DFT results

According to r²SCAN, the Ni_Si defect (4-fold site) in tetragonal Au4MgSr2Si3 [P-4m2] (1 out of 12) has an electronic DOS in a window of about ±0.4 eV centered on the Fermi energy of 0.420 states/eV per atom. According to TASK, tetragonal YNbO4 (yttrium niobate) [I41/amd] has an effective mass of electrons of 1.08 m_e. At the r²SCAN level, the neutral B_i defect in tetragonal Ga2Ti6N [P4/mmm] (calculated in a cell of 36 atoms) shows a maximum displacement of a host atom from its unrelaxed position of 0.100 Å. According to PBEsol, monoclinic Au4GeBi2 [P21/m] has an electronic DOS in a window of about ±0.4 eV centered on the Fermi energy of 0.398 states/eV per atom. At the HSE06 level, Ca substituting for Cd in α-Cs2CdI4 [P21/m] (1 in 4) (remark: doubtful: it includes the strain energy of another functional's geometry) shows an energy of substitution of -2.50 eV. According to r²SCAN, the Cl_O defect (next to 2 Bi and 1 In) in monoclinic BiInO4 [P2/c] (1 out of 16) has a lattice constant a of 5.028 Å, a unit cell dimension b of 6.003 Å, a length of lattice vector c of 5.503 Å, an average nearest-neighbor distance at the 3-coordinate dopant site of 2.555 Å and a ΔV_atom/V_atom of 5.860 %. At the HSE06 level, monoclinic MoW4Ta2(010) [Cm] (film thickness 6.7 Å) (remark: doubtful: it includes the strain energy of another functional's geometry) shows an E_surf of 3.58 J/m². At the MS0 level, the (100) surface of SnS [I4/m] (16.6 Å film) shows an ionisation energy of 5.27 eV. In the lab, SnS (Pnma) shows an ionisation energy of 4.71 eV (single crystal, (100) face, XPS valence band edge and secondary electron cutoff). According to DD-RSH-CAM, Bi substituting for Mg in MgGeP2 [I-42d] (1 in 10) has a theoretical largest energy gap near the Fermi level of 0.575 eV, a total spin moment per cell of 0.999 Bohr magnetons and a maximum atom-resolved spin moment of 0.198 Bohr magnetons. In the lab, undoped MgGeP2 (sphalerite, F-43m) shows a band gap of 2.0 eV. According to r2SCAN-L, a sheet of ScHf3Te8 [C2/m] (1 layer) (remark: doubtful) has a workfunction of 5.44 eV. According to r²SCAN, tetragonal AuPd3Fe2(110) [P4/mmm] (film thickness 3.9 Å) has an electronic DOS in a window of about ±0.2 eV centered on the Fermi energy of 0.709 states/eV per atom, a spin polarization P close to the Fermi level of -55.56 % and a maximum atom-resolved spin moment of 3.466 Bohr magnetons. According to LDA, the (010) surface of CuVO3 [Cm] (11.0 Å film) has an ionisation energy of 5.11 eV. At the PBEsol+D3 level, the neutral Va_Cs defect (next to 2 Cs, 6 Rb and 6 Sb) in rhombohedral CuRb2Cs3Sb2 [R-3m] (calculated in a cell of 32 atoms) shows a theoretical largest energy gap near the Fermi level of 0.865 eV and a theoretical ε(lowest unoccupied) − ε(highest occupied) of 0.000 eV. According to PBEsol+SOC, the (100) surface of Co2PtSi2 [P4/mbm] (9.9 Å film) has a net magnetization of 0.14 Bohr magnetons per atom. At the HSE06 level, monoclinic AuPdBa4(001) [C2/c] (film thickness 12.7 Å) shows a theoretical VBM–CBM gap of 0.00 eV. At the PBEsol level, monoclinic SnGeTe2S2 [C2] shows an average distance d_avg from S to the 2 nearest atoms of 2.350 Å and an average distance d_avg from Te to the 2 nearest atoms of 2.665 Å.